* (010)-oriented NaTmS2O8 surface (P21/m), 10.3 Å film: HISS electron affinity 3.9 eV
* Li2Cu2TeO6 (C2/m), cadmium at the lithium position, 1 in 8: BEEF-vdW (remark: doubtful) total magnetic moment per cell 0.055 Bohr magnetons, largest atomic spin magnetic moment 0.524 Bohr magnetons
* TaBSe (R-3m), neutral tantalum vacancy, 24-atom cell, from the pure elements: r2SCAN+rVV10+SOC E_f 5.0 eV
* (100)-oriented BaAl2S4 surface (I422), 15.3 Å film: BEEF-vdW ionization energy 6.5 eV
* Sc9Al3O2 (P-3m1), cobalt at the aluminum position (site 1 of 2), 16.7% Co: AM05 density of states within about 0.4 eV of the Fermi energy 0.829 states/eV per atom, spin polarization near EF -1.15 %, total magnetic moment per cell 0.426 Bohr magnetons, largest atomic spin magnetic moment 0.788 Bohr magnetons
* (100)-oriented Cs2IrClBr5 surface (I4mm), 7.4 Å film: HSE06 net magnetic moment μ 0.1 μ_B/atom
* BaCuN (P42/mmc), neutral N vacancy, 24-atom cell, from the pure elements: HSE06 (remark: doubtful: it includes the strain energy of another functional's geometry) E_f 1.8 eV
* ScPt7 (Fm-3m), neutral interstitial oxygen atom, 32-atom cell: r2SCAN+D3(BJ) density of states within about 0.4 eV of the Fermi energy 0.840 states/eV per atom
* K2MgGeSe4, (100)-oriented film, about 12 Å thick (on the ordered crystal's own axes), with Te for the outermost Se: HSEsol ionization energy 6.3 eV
* PtAgF6 (P-31c): PBEsol density of states within about 0.4 eV of the Fermi energy 0.790 states/eV per atom
* La3ZrO (Pm-3m): r2SCAN density of states within about 0.4 eV of the Fermi energy 0.968 states/eV per atom
* SrTiO3 (P21/m), (100) surface, 5.4 Å film: r2SCAN ionization energy 5.2 eV [experiment: SrTiO3 (cubic perovskite, Pm-3m): ionisation energy 7.5 eV ((001) face, photoelectron spectroscopy)]
* Al3P2Sb (P-4m2): r2SCAN calculated widest gap in the density of states around EF 0.928 eV, calculated ε(lowest unoccupied) − ε(highest occupied) 0.928 eV
* Sr3BiO6 (R-3), Sn substituting for Bi, 1 in 4: TASK density of states within about 0.4 eV of the Fermi energy 1.167 states/eV per atom
* Hf6N5 (C2/m), neutral native hafnium interstitial, 33-atom cell, N-rich: HSE06 (remark: doubtful: it includes the strain energy of another functional's geometry) E_f 14.8 eV
* (001)-oriented Ag2TeO3 surface (P21/c), 3.6 Å film: MS1 electron affinity 2.6 eV